Calculated properties

NaCl-type cadmium selenide, +2% biaxial strain in the (001) plane by optB86b-vdW → lowest zone-centre optic mode frequency (negative when imaginary) 65.30 cm-1
Ca1 Ga2 S2 Te2 (space group C2) by PBEsol → static dielectric constant κ 12.2
MgRh5 (space group P-62m), -1% biaxial strain in the (0001) plane by r²SCAN → lattice parameter along the a axis 4.670 Å, cell parameter along the c axis 4.413 Å, density 10.73 g cm⁻³, average distance from each atom to its closest neighbor 2.678 Å, minimum first-shell distance around Rh 2.664 Å, largest Rh–ligand distance in the first coordination shell 2.762 Å
Mg2LaZn2 (space group I4/mmm) by LDA → electronic DOS in a window of about ±0.2 eV centered on the Fermi energy 0.882 states/eV per atom
SnGe3SeTe3 (space group Pm) by r2SCAN+rVV10 → minimum first-shell distance around Ge 2.516 Å, largest Ge–ligand distance in the first coordination shell 2.792 Å
beryllium telluride (space group R-3m) by PBEsol on HSE06 bands with spin–orbit coupling → isotropically averaged electron mobility μ_e at room temperature 147.5 cm² V⁻¹ s⁻¹, mobility of electrons within the basal plane at room temperature 196.9 cm² V⁻¹ s⁻¹, electron mobility parallel to c at room temperature 48.65 cm² V⁻¹ s⁻¹, hole mobility μ_h at room temperature (averaged over directions) 527.6 cm² V⁻¹ s⁻¹, in-plane (ab) hole mobility at room temperature 761.9 cm² V⁻¹ s⁻¹, hole mobility parallel to c at room temperature 58.93 cm² V⁻¹ s⁻¹; vs experiment: BeTe (zincblende, F-43m): hole mobility 20 cm²/(V s) (298 K)
Se3 Te1 Zn4 (space group Pm-3m) by AM05 → formation energy from the elements -0.30 eV/atom
B1 Ga1 In2 P3 Sb1 (space group Amm2) by PBEsol → bulk modulus B 75 GPa
Co1 O2 Se2 Sr2 Zn1 (space group P3m1), -1.5% uniaxial strain along [11-20] by BLYP (remark: not the ground state) → highest spin moment of any atom 2.430 Bohr magnetons
Mn1 Se2 Zn1 (space group R-3m) by MACE-MPA-0 (machine-learned potential) (remark: not the ground state; without LO-TO splitting) → highest-frequency Γ mode without LO–TO splitting 179 cm-1
wurtzite CdTe (space group P63mc), +0.5% uniaxial strain along [0001] by PBEsol → volume per atom 34.3 Å^3/atom; vs experiment: unstrained CdTe (F-43m): volume 34.01 Å³/atom (diffraction)
Mo1 Ni1 (space group P4/nmm) by HISS → electronic DOS in a window of about ±0.2 eV centered on the Fermi energy 0.766 states/eV per atom, mean Fermi speed 2.707 10⁵ m/s
Au8 Hf1 Zr3 (space group Immm) by HSE06 → volume per atom 18.6 Å^3/atom
Cs1 Ga1 Mg2 Se4 (space group I-42m) by HSE06 → isotropic aggregate V_S 1.838 km s⁻¹, Debye temperature Θ_D from the average sound velocity 199.9 K
Cu3 Mo1 (space group P4/mmm) by PBEsol → density 9.636 g cm⁻³, average distance from each atom to its closest neighbor 2.528 Å, lattice parameter along the a axis 2.577 Å, cell parameter along the c axis 7.437 Å, average Mo-site bond length (12 nearest neighbors) 2.658 Å
As1 Ga2 In1 P2 (space group I-4m2) by GFN1-xTB (tight binding) → shear modulus (VRH average) 33.16 GPa, isotropic Young's modulus in the Voigt–Reuss–Hill (VRH) scheme 85.86 GPa, stiffness matrix element C11 119.1 GPa, stiffness matrix element C12 34.35 GPa, stiffness matrix element C13 55.14 GPa, stiffness matrix element C33 99.26 GPa
Al2 Ca1 Mg1 Pt2 (space group P-3m1) by PBEsol → volume per atom 18.5 Å^3/atom
Mn3 V1 (space group Pm-3m) by GW (G0W0@PBE) → electronic DOS in a window of about ±0.2 eV centered on the Fermi energy 1.410 states/eV per atom, mean Fermi speed 3.314 10⁵ m/s
zinc sulfide (space group P6_3mc), +0.5% uniaxial strain along [1-100] by PBEsol → lowest zone-centre optic mode frequency (negative when imaginary) 17.54 cm-1
Al1 V1 Zn2 (space group P4/mmm), on the lattice of NbZn2Al by HISS+SOC → electronic DOS in a window of about ±0.2 eV centered on the Fermi energy 0.218 states/eV per atom, mean Fermi speed 6.266 10⁵ m/s
In2B2AsSb3 (space group Pmm2) by HSE12s+SOC → theoretical bandgap 0.00 eV
Cd4 Mg1 O5 (space group I-4) by MACE-MPA-0 (machine-learned potential) → bulk modulus B 96 GPa
Cu6SiO8 (space group F-43m) by PBEsol → volume per atom 14.7 Å^3/atom
Cl6 Na1 Sr1 Tl1 (space group P312) by PBEsol → bulk modulus B 17 GPa